Simulation summary

Pb4H6Cl10Si4 [P-1, triclinic], P = 3 GPa by HSEsol => theoretical smallest direct gap 2.767 eV
C20H16Br2 [P-1, triclinic], (001) biaxial strain, ε∥ = +1.5%, ε⊥ = 0 by r2SCAN+D3(BJ) => theoretical smallest direct gap 3.428 eV
In3Ga3NP4As [P1, triclinic], biaxial ε∥ = -1.5%, (010) plane by optB88-vdW => theoretical smallest direct gap 0.259 eV
CuSbF6 [Fm-3m, cubic] by HSE06 (remark: doubtful) => theoretical smallest direct gap 0.332 eV
N-Nb2O5, (100) biaxial strain, ε∥ = +3%, ε⊥ = 0 by r2SCAN => theoretical smallest direct gap 2.526 eV [experiment: unstrained Nb2O5 (orthorhombic, Pbam): band gap = 3.5 eV]
Sc2Se2Te [Immm], -1% biaxial strain in the (001) plane by LDA (remark: doubtful: the gap is so narrow that the bands may be crossed or inverted) => theoretical smallest direct gap 0.907 eV
C10H7Sb3 [P-1, triclinic] by r2SCAN+rVV10 => theoretical smallest direct gap 0.775 eV
Cs2HgSe2 [C2/m, monoclinic] by evGW0@r2SCAN => theoretical smallest direct gap 3.649 eV [experiment: Cs2HgSe2 (Pbam): optical gap = 2.9 eV (powder, diffuse reflectance onset)]